| compound | space group | system | method | result | measured |
|---|---|---|---|---|---|
| Cu2InGaO4 | R-3m | - | DFT-PBEsol | C33 412.9 GPa; C44 22.35 GPa; Poisson's ratio (Hill) 0.364; longitudinal wave speed c_L in a polycrystal 5.662 km/s; transverse elastic wave velocity in the polycrystal 2.614 km/s; elastic Debye temperature θ_D 379.9 K | - |
| WGeSi | P4/nmm, no. 129 | - | DFT-r2SCAN | C33 460.9 GPa; C44 192.7 GPa; orientationally averaged unscreened plasma frequency 2.647 eV; ab-plane unscreened plasma frequency 2.518 eV; Drude plasma energy ħω_p along the c axis 2.888 eV; ⟨ρλ⟩ (orientational average) 50.21 10⁻¹⁶ Ω m² | - |
| AlBAs2 | R3m, no. 160 | +1.6% biaxial strain in the (0001) plane | DFT-PBEsol | C33 214.2 GPa; C44 51.78 GPa; strain energy 5.290 meV/atom; ⟨σ_∥⟩ (tension positive) 2.872 GPa; Poisson's ratio (Hill) 0.217; longitudinal wave speed c_L in a polycrystal 6.148 km/s | - |
| ZrAlCN | R3m, no. 160 | - | DFT-PBEsol | C33 448.5 GPa; C44 75.33 GPa; Poisson's ratio (Hill) 0.302; longitudinal wave speed c_L in a polycrystal 8.083 km/s; transverse elastic wave velocity in the polycrystal 4.303 km/s; elastic Debye temperature θ_D 646.9 K | - |
| ScAlN2 | R3m | - | DFT-PBEsol | C33 332.1 GPa; C44 31.50 GPa; Poisson's ratio (Hill) 0.348; longitudinal wave speed c_L in a polycrystal 8.471 km/s; transverse elastic wave velocity in the polycrystal 4.094 km/s; elastic Debye temperature θ_D 593.1 K | - |
| Ta3Ru2Al | P4/mmm | - | DFT-r2SCAN | C33 274.1 GPa; C44 86.96 GPa; orientationally averaged unscreened plasma frequency 3.898 eV; ab-plane unscreened plasma frequency 4.558 eV; Drude plasma energy ħω_p along the c axis 2.007 eV; ⟨ρλ⟩ (orientational average) 14.40 10⁻¹⁶ Ω m² | - |
| wurtzite ZnS | - | +1.6% uniaxial strain along [0001] | DFT-PBEsol | C33 149.1 GPa; C44 28.26 GPa; strain energy 1.586 meV/atom; uniaxial tensile stress (negative in compression) 2.011 GPa; Poisson's ratio (Hill) 0.305; longitudinal wave speed c_L in a polycrystal 5.400 km/s | unstrained ZnS (P63mc): C33 140 GPa (single crystal, ultrasonic), C44 29 GPa (single crystal, ultrasonic), Poisson's ratio 0.31 (single crystal); unstrained ZnS (sphalerite, F-43m): longitudinal speed of sound 5.31 km/s |
| heazlewoodite (Ni3S2) | - | - | DFT-PBEsol | C33 238.8 GPa; C44 60.83 GPa; Poisson's ratio (Hill) 0.316; longitudinal wave speed c_L in a polycrystal 6.094 km/s; transverse elastic wave velocity in the polycrystal 3.162 km/s; elastic Debye temperature θ_D 449.8 K | - |
| AlAuSc | P63mc, no. 186 | - | DFT-PBEsol | C33 108.5 GPa; C44 52.55 GPa; Poisson's ratio (Hill) 0.272; longitudinal wave speed c_L in a polycrystal 4.670 km/s; transverse elastic wave velocity in the polycrystal 2.612 km/s; elastic Debye temperature θ_D 330.7 K | - |
| B2PSb | R3m, no. 160 | +1.5% uniaxial strain along [0001] | DFT-PBEsol | C33 301.4 GPa; C44 94.81 GPa; strain energy 3.073 meV/atom; uniaxial tensile stress (negative in compression) 4.486 GPa; Poisson's ratio (Hill) 0.160; longitudinal wave speed c_L in a polycrystal 7.375 km/s | - |
| MoNbTaC2 | R3m, no. 160 | - | DFT-r2SCAN | C33 480.4 GPa; C44 138.2 GPa; orientationally averaged unscreened plasma frequency 5.713 eV; ab-plane unscreened plasma frequency 5.309 eV; Drude plasma energy ħω_p along the c axis 6.447 eV; ⟨ρλ⟩ (orientational average) 8.951 10⁻¹⁶ Ω m² | - |
| Pd2BaP2 | I4/mmm, no. 139 | - | DFT (LDA) | C33 169.8 GPa; C44 68.30 GPa; Poisson's ratio (Hill) 0.298; longitudinal wave speed c_L in a polycrystal 4.937 km/s; transverse elastic wave velocity in the polycrystal 2.649 km/s; elastic Debye temperature θ_D 335.8 K | - |
| CuScAs2 | P4/nmm, no. 129 | - | DFT-PBEsol | C33 138.5 GPa; C44 58.17 GPa; Poisson's ratio (Hill) 0.274; longitudinal wave speed c_L in a polycrystal 5.254 km/s; transverse elastic wave velocity in the polycrystal 2.930 km/s; elastic Debye temperature θ_D 382.3 K | - |
| Al2GaScN4 | P-42m, no. 111 | +1.2% biaxial strain in the (001) plane | DFT-PBEsol | C33 220.1 GPa; C44 112.3 GPa; strain energy 1.860 meV/atom; ⟨σ_∥⟩ (tension positive) 2.200 GPa; Poisson's ratio (Hill) 0.309; longitudinal wave speed c_L in a polycrystal 8.325 km/s | - |
| Ta3Al5 | P4/mmm | - | DFT-PBEsol | C33 217.4 GPa; C44 103.8 GPa; Poisson's ratio (Hill) 0.299 | - |
| Hf3WAl2C2 | P3m1 | - | DFT-r2SCAN | C33 298.9 GPa; C44 130.6 GPa; Poisson's ratio (Hill) 0.201; longitudinal wave speed c_L in a polycrystal 5.514 km/s; transverse elastic wave velocity in the polycrystal 3.374 km/s; elastic Debye temperature θ_D 444.7 K | - |
| Ta3NbC4 | I4/mmm | - | DFT-PBEsol | C33 779.1 GPa; C44 185.1 GPa; Poisson's ratio (Hill) 0.219; longitudinal wave speed c_L in a polycrystal 7.101 km/s; transverse elastic wave velocity in the polycrystal 4.261 km/s; elastic Debye temperature θ_D 631.8 K | - |
| BaGaSnH | P3m1 | - | DFT-PBEsol | C33 49.20 GPa; C44 35.16 GPa; Poisson's ratio (Hill) 0.194; longitudinal wave speed c_L in a polycrystal 3.819 km/s; transverse elastic wave velocity in the polycrystal 2.354 km/s; elastic Debye temperature θ_D 271.4 K | - |
| KScO2 | R-3m | - | DFT (LDA) | C33 227.8 GPa; C44 55.97 GPa; Poisson's ratio (Hill) 0.242; longitudinal wave speed c_L in a polycrystal 7.656 km/s; transverse elastic wave velocity in the polycrystal 4.468 km/s; elastic Debye temperature θ_D 629.2 K | - |
| Pd2SrGe2 | I4/mmm, no. 139 | - | DFT-PBEsol | C33 120.2 GPa; C44 40.45 GPa; Poisson's ratio (Hill) 0.326; longitudinal wave speed c_L in a polycrystal 4.153 km/s; transverse elastic wave velocity in the polycrystal 2.111 km/s; elastic Debye temperature θ_D 261.9 K | - |
| B4C3 | R-3m | - | DFT-PBEsol | C33 660.5 GPa; C44 68.27 GPa; Poisson's ratio (Hill) 0.251 | - |
| YKS2 | R-3m, no. 166 | - | DFT-PBEsol | C33 77.52 GPa; C44 28.96 GPa; Poisson's ratio (Hill) 0.236; longitudinal wave speed c_L in a polycrystal 5.237 km/s; transverse elastic wave velocity in the polycrystal 3.077 km/s; elastic Debye temperature θ_D 347.4 K | - |
| AlB2-type VB2 | P6/mmm, no. 191 | - | DFT-PBEsol | C33 519.0 GPa; C44 245.4 GPa; highest phonon frequency at q = 0 for the cell used in the calculation 952.6 1/cm; Poisson's ratio (Hill) 0.164; longitudinal wave speed c_L in a polycrystal 11.10 km/s; transverse elastic wave velocity in the polycrystal 7.032 km/s | - |
| Ga2PN | P3m1 | - | DFT-PBEsol | C33 254.2 GPa; C44 51.79 GPa; Poisson's ratio (Hill) 0.282; theoretical Vickers hardness (H_v, empirical model) 8.582 GPa; longitudinal wave speed c_L in a polycrystal 6.159 km/s; transverse elastic wave velocity in the polycrystal 3.394 km/s | - |
| CuAu-ordered GaInP2 | - | -1.5% biaxial strain in the (001) plane | DFT-PBEsol | C33 125.6 GPa; C44 52.27 GPa; strain energy 3.998 meV/atom; ⟨σ_∥⟩ (tension positive) -1.793 GPa; Poisson's ratio (Hill) 0.285; longitudinal wave speed c_L in a polycrystal 5.412 km/s | - |
| VMo3N4 | P-6m2 | - | DFT-r2SCAN | C33 801.0 GPa; C44 159.4 GPa; Poisson's ratio (Hill) 0.262; longitudinal wave speed c_L in a polycrystal 8.706 km/s; transverse elastic wave velocity in the polycrystal 4.945 km/s; elastic Debye temperature θ_D 767.9 K | - |
| NbTa2C3 | P-3m1 | - | DFT-r2SCAN | C33 577.8 GPa; C44 258.5 GPa; orientationally averaged unscreened plasma frequency 7.614 eV; ab-plane unscreened plasma frequency 7.676 eV; Drude plasma energy ħω_p along the c axis 7.491 eV; ⟨ρλ⟩ (orientational average) 7.564 10⁻¹⁶ Ω m² | - |
| MoNb3N4 | P-6m2, no. 187 | - | DFT-PBEsol | C33 639.1 GPa; C44 157.8 GPa; Poisson's ratio (Hill) 0.277; longitudinal wave speed c_L in a polycrystal 8.249 km/s; transverse elastic wave velocity in the polycrystal 4.579 km/s; elastic Debye temperature θ_D 698.3 K | - |
| HfSnC2 | P-4m2 | - | vdW-DF-cx | C33 192.2 GPa; C44 50.46 GPa; Poisson's ratio (Hill) 0.345; longitudinal wave speed c_L in a polycrystal 4.915 km/s; transverse elastic wave velocity in the polycrystal 2.392 km/s; elastic Debye temperature θ_D 315.9 K | - |
| Nb2BAs | P63/mmc | - | DFT-PBEsol | C33 369.4 GPa; C44 200.0 GPa; Poisson's ratio (Hill) 0.235; longitudinal wave speed c_L in a polycrystal 7.014 km/s; transverse elastic wave velocity in the polycrystal 4.129 km/s; elastic Debye temperature θ_D 558.0 K | - |
| Ta2Nb3 | R-3m | - | DFT-r2SCAN | C33 257.6 GPa; C44 57.82 GPa; orientationally averaged unscreened plasma frequency 6.999 eV; ab-plane unscreened plasma frequency 7.139 eV; Drude plasma energy ħω_p along the c axis 6.709 eV; ⟨ρλ⟩ (orientational average) 5.752 10⁻¹⁶ Ω m² | - |
| Ni2HfSi2 | I4/mmm, no. 139 | - | DFT-PBEsol | C33 297.4 GPa; C44 100.4 GPa; Poisson's ratio (Hill) 0.309; longitudinal wave speed c_L in a polycrystal 5.841 km/s; transverse elastic wave velocity in the polycrystal 3.073 km/s; elastic Debye temperature θ_D 432.6 K | - |